| Crystal | Space group | Theory | Volume [Å³ per atom] | measured |
|---|---|---|---|---|
| Li | Fm-3m | MEAM (force field) | 21 | volume = 21.35 Å³/atom (diffraction) |